cubic BaF2 (space group Fm-3m), (111) surface, 7.2 Å film by WC (remark: doubtful) -> theoretical smallest direct gap 7.083 eV; vs experiment: bulk BaF2 (fluorite, Fm-3m): smallest direct gap 11.0 eV (single crystal, Γ15-Γ1 interband transition, above exciton peak, reflection spectra)
lanthanum lutetium oxide, (11-20) surface slab, thickness t ≈ 8 Å (ordered-cell indices), Sc substitution at the outermost La sites by DFT-PBE -> theoretical smallest direct gap 2.833 eV
CdZnTe₂ (space group P3m1) by PBE0@PBE -> theoretical smallest direct gap 2.186 eV
MgZn₃S₄ (space group P3m1) by HSE06@PBE -> theoretical smallest direct gap 3.558 eV; vs experiment: Zn0.75Mg0.25S (alloy, P63mc): band gap 3.95 eV (film, 300 K, optical transmission)
SrZn₂N₂ (space group P-3m1) by DFT (r2SCAN) -> theoretical smallest direct gap 0.937 eV; vs experiment: band gap 1.6 eV (powder)
anti-CdCl2-type caesium oxide(11-20) surface, 6.2 Å thick layer by DFT (r2SCAN) -> theoretical smallest direct gap 1.105 eV; vs experiment: bulk Cs2O (R-3m): smallest direct gap 2.2 eV (powder, 4.2 K, optical absorption)
Al₂PAs(11-20) surface (space group R3m), 3.9 Å thick layer by DFT-PBEsol -> theoretical smallest direct gap 2.170 eV
cobalt antimony sulfide (space group P2₁3) by DFT-PBEsol -> theoretical smallest direct gap 0.697 eV; vs experiment: CoSbS (Pbca): band gap 0.69 eV (undoped, from high-temperature resistivity, Arrhenius fit of resistivity)
In₂Ga₂AlP₅(010) surface (space group Cm), 7.9 Å thick layer by B3LYP -> theoretical smallest direct gap 2.740 eV
CaAl₂Si₂, (11-20) surface slab, approx. thickness 8 Å, Sr instead of the outermost Ca by hybrid DFT (HSE06) -> theoretical smallest direct gap 1.080 eV
6H-zinc sulphide by HSE06@PBE -> theoretical smallest direct gap 3.603 eV; vs experiment: band gap 3.84 eV (6H)
wurtzite cadmium selenide(11-20) surface, 4.3 Å thick layer by HSE06@PBE -> theoretical smallest direct gap 2.968 eV; vs experiment: bulk CdSe (P63mc): band gap 1.7 eV (bulk)
aluminum tantalate(100) surface (space group C2/m), 17.4 Å thick layer by DFT (LDA) -> theoretical smallest direct gap 3.728 eV
WMoTe₄ (space group Pmmn) by HSE06@PBE -> theoretical smallest direct gap 1.253 eV
tetragonal bismuth chloride oxide (space group P4/nmm), isolated sheet, 1 layer thick by HSE06@PBE -> theoretical smallest direct gap 4.712 eV; vs experiment: bulk BiOCl (P4/nmm): smallest direct gap 3.5 eV (298 K, optical absorption)
In5P4As (space group R3m), (11-20) surface, 4.2 Å film by DFT (LDA) -> theoretical smallest direct gap 1.904 eV
Cd₅S₄Se(100) surface (space group Imm2), 4.2 Å thick layer by DFT (r2SCAN) -> theoretical smallest direct gap 2.447 eV
calcium hydride chloride(11-20) surface (space group P6₃/mmc), 3.8 Å thick layer by PW91 -> theoretical smallest direct gap 3.112 eV
LiNbO2 (space group P63/mmc), (11-20) surface, 5.7 Å film by DFT (r2SCAN) -> theoretical smallest direct gap 0.204 eV
HgCdSe2, (11-20) film, about 9 Å thick, with S for the outermost Se by r2SCAN+D3(BJ) -> theoretical smallest direct gap 1.420 eV
Sr2ZnWO6 (space group P21/c), (010) surface, 8.4 Å film by DFT (r2SCAN) -> theoretical smallest direct gap 2.574 eV
GaAl₄As₃Sb₂ (space group R3m) by hybrid DFT (HSE06) -> theoretical smallest direct gap 0.865 eV
AlSc₂N₃(001) surface (space group I4/mmm), 19.6 Å thick layer by DFT (r2SCAN) -> theoretical smallest direct gap 0.527 eV
CsReN2F2 (space group C2/c) by PBE0@PBE -> theoretical smallest direct gap 2.701 eV
SnSiO₄(110) surface (space group C222₁), 15.8 Å thick layer by DFT-PBEsol -> theoretical smallest direct gap 2.609 eV
SrAgAs(11-20) surface (space group P6₃/mmc), 8.9 Å thick layer by DFT (r2SCAN) -> theoretical smallest direct gap 0.563 eV
Ge5Si (space group Imm2), (010) surface, 12.1 Å film, hydrogen-capped by DFT (r2SCAN) -> theoretical smallest direct gap 1.204 eV
rhombohedral LaAlO3 (space group R-3c) by PBE+D3 -> theoretical smallest direct gap 4.034 eV; vs experiment: band gap 5.6 eV (perovskite)
Bi₂Te₂Se (space group R-3m), isolated sheet, 3 monolayers by r2SCAN+D3(BJ) -> theoretical smallest direct gap 0.542 eV; vs experiment: bulk Bi2Te2Se (R-3m): band gap 0.3 eV
tetragonal hafnia(100) surface, 5.3 Å thick layer by HSE06@PBE -> theoretical smallest direct gap 4.206 eV; vs experiment: bulk HfO2 (phase not stated): smallest direct gap 5.9 eV
HgMgTe2 (space group R3m), (11-20) surface, 9.2 Å film by DFT (r2SCAN) -> theoretical smallest direct gap 1.649 eV
InGaAsSb(11-20) surface (space group R3m), 4.4 Å thick layer by DFT (LDA) -> theoretical smallest direct gap 1.475 eV